First-principles data

Compound	Symmetry	Case	Theory	Result	experiment
GaCl2I	C2/m	at 4.5 GPa	HSE06+D3	calculated lowest direct bandgap 4.206 eV	-
VAlO4	No. 216	-	LDA	calculated lowest direct bandgap 3.738 eV	-
Ta2SrO6	No. 123	-	r2SCANh	calculated lowest direct bandgap 4.065 eV	Ta2SrO6 (orthorhombic, Pnma): band gap 4.4 eV
Ge7Si3	R3m	+1.6% biaxial strain in the (11-20) plane	HSE06	calculated lowest direct bandgap 1.085 eV; strain energy per atom 6.474 meV atom⁻¹; mean biaxial stress (tension positive) 2.876 GPa	-
Ga2CdSe2	No. 166	-	HSE06	calculated lowest direct bandgap 1.173 eV; hole effective mass (harmonic mean over directions) 0.414 m0	-
Bi2Se2IBr	Pm	+1.6% uniaxial strain along [001]	HSE06+D3	calculated lowest direct bandgap 2.225 eV; strain energy per atom 0.782 meV atom⁻¹; uniaxial stress (tension positive) 0.466 GPa	-
VLaO4	No. 88	-	HSE06	calculated lowest direct bandgap 4.769 eV	-
Ga2Cu2STe3	No. 5	-1% equibiaxial strain in (001)	HSE06	calculated lowest direct bandgap 1.497 eV; strain energy per atom 1.514 meV atom⁻¹; mean biaxial stress (tension positive) -0.982 GPa	-
Ga2Te5	I4/m	-	AM05	calculated lowest direct bandgap 0.922 eV	Ga2Te5 (I4/m): smallest direct gap 1.36 eV (film, optical absorption corrected for scattering)
GaAsO4	No. 65	in the unit cell of AlAsO4	TPSSh	calculated lowest direct bandgap 2.795 eV	-
Al4P2AsSb	Amm2	-0.75% biaxial strain in the (001) plane	M06-2X	calculated lowest direct bandgap 3.442 eV	-
Zn5Hg3S5Se3	No. 156	-2.4% equibiaxial strain in (0001)	HSE06	calculated lowest direct bandgap 0.553 eV; strain energy per atom 9.433 meV atom⁻¹; mean biaxial stress (tension positive) -2.783 GPa	-
Al2BAs3	P3m1	+2% biaxial strain in the (0001) plane	PBEsol+D3	calculated lowest direct bandgap 0.307 eV	-
Ba5Se4Te	No. 87	-	LDA (VWN)	calculated lowest direct bandgap 1.857 eV	-
Al2CaTe4	No. 125	-1% equibiaxial strain in (001)	ωB97X	calculated lowest direct bandgap 6.289 eV	-
InSc3N4	No. 139	P = 3 GPa	HSE06	calculated lowest direct bandgap 1.790 eV	-
β-Ga2O3	No. 12	-	r2SCANh	calculated lowest direct bandgap 3.967 eV	smallest direct gap 4.9 eV (β, ARPES)
InGaAlP3	Cm	on the lattice of InGaAlAs3	HSE06	calculated lowest direct bandgap 1.716 eV	-
CaO	No. 194	-	HISS	calculated lowest direct bandgap 5.949 eV	CaO (Fm-3m): smallest direct gap 7.08 eV (assigned to Γ though others put the least direct gap at X, at an unstated temperature)
Al3As2Sb	No. 156	+2% equibiaxial strain in (0001)	PBEsol	calculated lowest direct bandgap 0.573 eV	-
SrBa2Sb2	No. 164	-	DD-RSH-CAM	calculated lowest direct bandgap 1.164 eV	-
Al4GaPAs4	No. 44	P = 3 GPa	PBEsol	calculated lowest direct bandgap 1.341 eV	-
SrSiTeO6	No. 188	-	HSE06	calculated lowest direct bandgap 5.578 eV	-
tetragonal SiS2	-	-	EV93	calculated lowest direct bandgap 3.670 eV	-